rhombohedral Au6AsPS6 in R3, no. 146 | PBEsol | polycrystalline longitudinal sound velocity: 2.402 km s⁻¹ | shear sound speed (polycrystalline): 1.109 km s⁻¹ | θD from elastic constants: 135.9 K
hexagonal Ag3Cd in P63/mmc, no. 194, (0001) surface plane, 4.8 Å slab | r2SCAN (remark: doubtful: it includes the strain energy of another functional's geometry) | surface energy σ: 0.76 J m⁻²
trigonal YSc2N3 in P-3m1, no. 164, (10-10) surface plane, 8.5 Å slab | PET-OMat-S (machine-learned potential) | surface energy σ: 2.67 J m⁻²
rhombohedral InGaNAs in R3m, no. 160 | PBE+D3 | near-Fermi-level density of states (DOS, window half-width ≈ 0.2 eV): 0.298 states/eV per atom
trigonal HfTa2C3 in P-3m1, no. 164, neutral vacant tantalum site, calculated in a cell of 24 atoms | PBE | near-Fermi-level density of states (DOS, window half-width ≈ 0.4 eV): 0.252 states/eV per atom
cubic ordered Rb0.25Na0.75MgF3 in Im-3m, no. 229 | vdW-DF-cx | electron effective mass: 0.53 m₀
δ-AuSn in P63/mmc, (10-10) surface, 15.0 Å film | PBEsol | work function Φ: 4.25 eV
beta-trisilicon tetranitride in P63/m, no. 176, neutral nitrogen self-interstitial, calculated in a cell of 28 atoms | PBEsol | maximum atomic displacement in the host lattice: 0.229 Å
rock salt hafnium(IV) carbide, (001) surface plane, 4.6 Å slab | vdW-DF2 | calculated bandgap energy: 0.00 eV
Ti4CrWN6 in C2/m | PET-OMat-S (machine-learned potential) | formation energy from the elements: -1.25 eV per atom
triclinic ordered Sn0.25Ge0.25Si0.5O2 in P1, no. 1 | PBEsol | compression modulus: 12 GPa
HfZrN2 in P4/mmm | MACE-MPA-0 (machine-learned potential) | mean atomic volume: 11.9 Å^3/atom
orthorhombic Fe5PtNi4 in Pmmm, no. 47 | MACE-MPA-0 (machine-learned potential) (remark: without LO-TO splitting) | highest Γ-point phonon frequency: 245 cm⁻¹
tetragonal NaLaHfZrO6 in I-4, no. 82 | PBEsol | calculated bandgap energy: 3.77 eV
tetragonal YCu2Ge2 in I4/mmm, no. 139 | LDA (remark: doubtful: it includes the strain energy of another functional's geometry) | formation energy from the elements: -0.57 eV per atom
orthorhombic lanthanum gallium oxide in Pnma, no. 62 | PBE | calculated bandgap energy: 3.72 eV [observed: band gap = 4.4 eV]